Computed values

Calculations on wurtzite SiGe (P63mc) with PBEsol yield a volume of 21 Å³ per atom.
With PBEsol, we obtain for SmLaRh2Cu2 (Imm2) a total magnetic moment per atom of 1.0 μB per atom.
Calculations on a freestanding sheet of MoTe4Br (+1% uniaxial strain in its plane, at right angles to a shortest lattice vector) with PBEsol yield an energy difference ΔE with respect to the unstrained lattice of -0.277 meV per atom and a σ2D (uniaxial, tensile positive) of -0.092 N/m.
With PET-OMAD-S (machine-learned potential), we obtain for rock salt hafnium carbide (#225) (at 3 GPa) a Voigt–Reuss–Hill shear modulus of 166.4 GPa, a VRH Young's modulus of 406.0 GPa, an elastic stiffness c11 of 544.2 GPa, an elastic stiffness c12 of 90.76 GPa, an elastic stiffness c44 of 135.0 GPa and a Poisson's ratio νH in the Hill approximation of 0.220. As measured, HfC (B1 NaCl, Fm-3m) at ambient pressure has a shear modulus of 195 GPa (298 K), a C12 of 114 GPa (298 K) and a C44 of 180 GPa (298 K). As measured, HfC (Fm-3m) at ambient pressure has a Young's modulus of 414 GPa, a C11 of 500 GPa and a Poisson's ratio of 0.18 (298 K).
With LDA, we obtain for wurtzite AlN (P63mc) (+0.8% uniaxial strain along [0001]) a volume of 10 Å³ per atom. In the lab, unstrained AlN (P63mc) shows a volume of 10.43 Å³/atom (diffraction).
Calculations on trigonal Mg2Hg4S3Te3 (#156) with PBE yield a calculated VBM–CBM gap of 0.0 eV.
Calculations on monoclinic Cd5PbS6 (#8) with GLLB-SC yield an effective mass of electrons of 0.33 m₀.
With LDA, we obtain for monoclinic MgZn2O3 (#8) (+1.2% biaxial strain in the (100) plane) an effective mass of electrons of 0.22 m₀.
With PBE, we obtain for TiNiSi (F-43m) (-3.6% biaxial strain in the (110) plane, other dimensions held) an energy difference ΔE with respect to the unstrained lattice of 50.27 meV per atom and an avg. in-plane stress (+ = tension) of -16.45 GPa.
Calculations on cubic cesium lead fluoride (#221) (+1.5% biaxial strain in the (001) plane) with HSE06@PBE yield a calculated Eg (direct) of 3.750 eV.
Calculations on orthorhombic In2GaSb3 (#44) (-4.5% uniaxial strain along [010], other dimensions held) with PBEsol yield an energy difference ΔE with respect to the unstrained lattice of 19.38 meV per atom and a uniaxial stress σ (positive in tension) of -4.145 GPa.
Calculations on rhombohedral ScBiMn2O6 (#146) with MACE-MPA-0 (machine-learned potential) yield a volume of 12 Å³ per atom.